DFT results

## TiS (No. 187)
r²SCAN results
cell volume per atom: 14.8 Å³/atom
experimental value: TiS (R-3m): volume = 14.86 Å³/atom (diffraction)

## ZrTh2N3Br3 (No. 59)
r2SCAN+rVV10 results
cell volume per atom: 22.1 Å³/atom

## HfSiTe4 (No. 12)
r2SCAN+rVV10 results
cell volume per atom: 32.5 Å³/atom

## RuLaSi2P (No. 107)
r²SCAN results
cell volume per atom: 17.9 Å³/atom

## Ni2Si5P7 (No. 44)
r²SCAN results
cell volume per atom: 17.3 Å³/atom

## SrTlPS4 (No. 11)
r2SCAN+rVV10 results
cell volume per atom: 26.2 Å³/atom
experimental value: SrTlPS4 (Pnma): volume = 25.50 Å³/atom (293 K, diffraction)

## Th2SiP6O21 (No. 176)
r²SCAN results
cell volume per atom: 15.2 Å³/atom

## AlIr2Lu2 (No. 71)
r2SCAN+rVV10 results
cell volume per atom: 18.9 Å³/atom

## BiLaGeO5 (No. 9)
r²SCAN results
cell volume per atom: 15.8 Å³/atom

## IrYP (No. 187)
r²SCAN results
cell volume per atom: 18.9 Å³/atom

## Na3BO3 (No. 14)
r²SCAN results
cell volume per atom: 11.8 Å³/atom
experimental value: volume = 12.18 Å³/atom (diffraction)

## RhBa3N3 (No. 63)
PBEsol results
cell volume per atom: 20.3 Å³/atom

## Bi4Y2O9 (No. 21)
HSE06 results
cell volume per atom: 16.4 Å³/atom

## ZrScN2 (No. 166)
r²SCAN results
cell volume per atom: 11.7 Å³/atom

## Hg4CuSe5 (No. 119)
r2SCAN+rVV10 results
cell volume per atom: 26.9 Å³/atom

## InBi2Se4I (No. 160)
r2SCAN+rVV10 results
cell volume per atom: 31.5 Å³/atom